With HSE06, we obtain for Br substituting for S in vysotskite (PdS) (space group P42/m) (1 in 16) a theoretical largest gap near EF of 0.662 eV and a theoretical E_gap (HOMO-LUMO) of 0.000 eV. Experiment gives undoped PdS (P42/m) a band gap of 1.6 eV.
Calculations on tetragonal Rb5AgO2Te (space group P4/mmm) with HSE06 yield a theoretical largest gap near EF of 2.402 eV and a theoretical E_gap (HOMO-LUMO) of 2.402 eV.
With r2SCAN+D3(BJ), we obtain for TiGeSe6 (space group P-1) a theoretical largest gap near EF of 0.585 eV and a theoretical E_gap (HOMO-LUMO) of 0.585 eV.
Calculations on the neutral point defect Ga_Al (site 1 of 2) in monoclinic In3GaAl2As6 (indium gallium aluminum arsenide) (space group Cm) (periodic cell with 36 atoms) with OFR2 yield a theoretical largest gap near EF of 0.456 eV and a theoretical E_gap (HOMO-LUMO) of 0.456 eV.
Calculations on the point defect Pb_Bi (site 3 of 4) in monoclinic ScBi4SbTe9 (space group Cm) (1-in-12 replacement) with TM yield a theoretical largest gap near EF of 0.774 eV and a theoretical E_gap (HOMO-LUMO) of 0.000 eV.
With r2SCAN, we obtain for tetragonal CdZn2STe2 (space group I-4m2) a theoretical largest gap near EF of 1.292 eV and a theoretical E_gap (HOMO-LUMO) of 1.292 eV.
With HSE06, we obtain for the neutral point defect v_Pb (site 1 of 4) in monoclinic Pb4SnSe2Te3 (space group Cm) (periodic cell with 30 atoms) a theoretical largest gap near EF of 0.547 eV and a theoretical E_gap (HOMO-LUMO) of 0.304 eV.
Calculations on the neutral point defect Mn_i in trigonal RaMnTeO6 (space group P312) (periodic cell with 27 atoms) with HSE06 yield a theoretical largest gap near EF of 1.711 eV, a theoretical E_gap (HOMO-LUMO) of 0.000 eV, a total spin magnetic moment of the cell of 16 μB and a largest local magnetic moment (spin contribution) of 4.466 μB.
With HSE06, we obtain for the point defect Re_Nb in orthorhombic barium metaniobate (space group Pbam) (1-in-8 replacement) a theoretical largest gap near EF of 1.678 eV, a theoretical E_gap (HOMO-LUMO) of 1.526 eV and a total spin magnetic moment of the cell of 2 μB. In the lab, undoped BaNb2O6 (C2221) shows a band gap of 3.77 eV (powder, diffuse reflectance).
Calculations on the point defect La_Mo (site 2 of 2) in beta′-molybdenum trioxide (space group P21/c) (1-in-8 replacement) with SCAN0 (remark: doubtful) yield a theoretical largest gap near EF of 2.820 eV. In the lab, undoped MoO3 (Pnma) shows an optical gap of 3.05 eV.
Calculations on the point defect Cl_S (next to 4 Zn) in tetragonal Mg2Zn3S4Se (space group I-4m2) (1-in-12 replacement) with r2SCAN yield a theoretical largest gap near EF of 2.693 eV and a theoretical E_gap (HOMO-LUMO) of 0.000 eV.
With HSE06, we obtain for orthorhombic SrSnO3 (space group Pnma) a theoretical largest gap near EF of 3.597 eV and a theoretical E_gap (HOMO-LUMO) of 3.597 eV. Experimentally, it has a band gap of 3.9 eV (powder, 295 K, UV-Vis-NIR reflectance).